- tetragonal magnesium manganese germanide (MgMnGe) [P4/nmm]: DFT-PBEsol average volume per atom 15.7 Å^3/atom [experimental value: volume 17.14 Å³/atom (diffraction)]
- cubic InBTeF4(110) surface [F-43m], 10.9 Å film: PET-MAD-S 1.6 (machine-learned potential) (remark: doubtful: the cells may differ in a second way, such as a distortion that only some of them made, so their differences needn't come from the stated change) surface energy -0.82 J m-2
- orthorhombic zirconium platinum silicide (ZrPtSi2) [Pmc21], (010) facet, 20.8 Å film: DFT-PBE density of states within about 0.2 eV of the Fermi energy 0.596 states/eV per atom
- rhombohedral platinum cobalt oxide (PtCoO2) [R-3m], (11-20) facet, 4.2 Å film: MACE-MPA-0 (machine-learned potential) surface energy 1.02 J m-2
- Nb3AsP2 [C2], Se substituting for P (site 2 of 3), 1 in 12: DFT (r2SCAN) a 4.785 Å, lattice parameter b 11.61 Å, cell parameter along the c axis 7.546 Å, mean dopant–neighbour distance over the 6 closest atoms 2.605 Å, volume change per atom 0.553 %
- monoclinic InSe: HSE06@PBE computed minimum vertical band gap 1.660 eV [experimental value: InSe (rhombohedral, R3m): smallest direct gap 1.35 eV]
- rhombohedral ordered LiMg0.75Cd0.25 [R-3m]: DFT-PBE density of states within about 0.4 eV of the Fermi energy 0.367 states/eV per atom
- monoclinic vanadium manganese silicide (VMnSi4) [C2/m], (100) facet, 7.5 Å film: MACE-MPA-0 (machine-learned potential) surface energy 1.53 J m-2